Simulation summary

Co-Ni-Al compound CoNiAl₂ (Cmcm)
functional: GGA-PBE
calculated VBM–CBM gap: 0.00 eV

Li₆SbPTe₈ (Amm2)
functional: HSE
calculated VBM–CBM gap: 0.38 eV

In₂Sb₂Se₃Te₃ (Cm), on the lattice of Bi2Sb2Se3Te3
functional: PBE+D3(BJ)
calculated VBM–CBM gap: 0.35 eV

YTlS₂ (yttrium thallium sulfide) (P6₃/mmc)
functional: B3LYP
calculated VBM–CBM gap: 2.51 eV

Fe3CoB4 (Pm), -2.25% biaxial strain in the (001) plane
functional: GGA-PBE
calculated VBM–CBM gap: 0.00 eV

BaSrZr₂O₆ (barium strontium zirconium oxide) (P4/mmm), at 6 GPa
functional: GW (G0W0 from PBE)
calculated VBM–CBM gap: 4.84 eV

V₆GaSi (vanadium gallium silicide) (Pm3̄)
functional: GGA-PBEsol
calculated VBM–CBM gap: 0.00 eV

CdHgSSe (Pmm2), +3.6% biaxial strain in the (001) plane, other dimensions held
functional: HSE
calculated VBM–CBM gap: 0.71 eV

Ba₃HfO₅ (barium hafnium oxide) (I4/mcm)
functional: PBEsol0
calculated VBM–CBM gap: 4.78 eV

ordered Zr₀.₅Ti₀.₅O₂ (Pmma), -4.5% biaxial strain in the (001) plane, other dimensions held
functional: HSE
calculated VBM–CBM gap: 3.89 eV
observed: unstrained Zr0.5Ti0.5O2 (alloy, Pbcn): band gap 3.65 eV (diffuse reflectance at room temperature)

VHI (P6₃/mmc), at 6 GPa
functional: GGA-PBE
calculated VBM–CBM gap: 0.00 eV

Ti₃Co₃Si₂Ge (P6̄)
functional: GGA-PBEsol
calculated VBM–CBM gap: 0.00 eV

Ba₂ZrPbO₆ (barium zirconium lead oxide) (Fm3̄m)
functional: HSE06@PBE
calculated VBM–CBM gap: 4.08 eV

KLiTa₂O₆ (potassium lithium tantalum oxide) (R32), at 1.5 GPa
functional: HSE06@PBE
calculated VBM–CBM gap: 4.42 eV

RbLiBi₂O₆ (rubidium lithium bismuth oxide) (R3)
functional: HSE06@PBE
calculated VBM–CBM gap: 0.57 eV

PbMgS₂ (lead magnesium sulfide) (R3m)
functional: PBE0@PBE
calculated VBM–CBM gap: 2.49 eV

Cu-Hf-Ti-Bi compound CuHfTiBi₃ (Pmm2), +2.25% shear strain between [001] and [100]
functional: GGA-PBEsol
calculated VBM–CBM gap: 0.00 eV

Ba-Ag-Pb compound BaAg₂Pb (R3̄m)
functional: GGA-PBE
calculated VBM–CBM gap: 0.00 eV

ordered CuBr₀.₅I₀.₅ (R3m)
functional: B3LYP
calculated VBM–CBM gap: 2.45 eV

YSc₂Ga₃N₆ (yttrium scandium gallium nitride) (C2)
functional: vdW-DF2
calculated VBM–CBM gap: 1.55 eV

B3 aluminum arsenide, -1.5% biaxial strain in the (110) plane
functional: AM05
calculated VBM–CBM gap: 1.21 eV
observed: unstrained AlAs (cubic, F-43m): band gap 2.16 eV (indirect)

Ag₂CO₃ (silver carbonate) (P6₃/mmc), on the lattice of Na2CO3
functional: HSE06@PBE
calculated VBM–CBM gap: 1.95 eV
observed: unstrained Ag2CO3 (monoclinic, P21/m): band gap 2.5 eV

hexagonal yttrium oxide (P3̄m1), at 5 GPa
functional: GW (G0W0 from PBE)
calculated VBM–CBM gap: 5.85 eV
observed: Y2O3 (Ia-3) at ambient pressure: band gap 5.6 eV (approximate value)

BaSnO2 (P4mm)
functional: HSE03
calculated VBM–CBM gap: 1.41 eV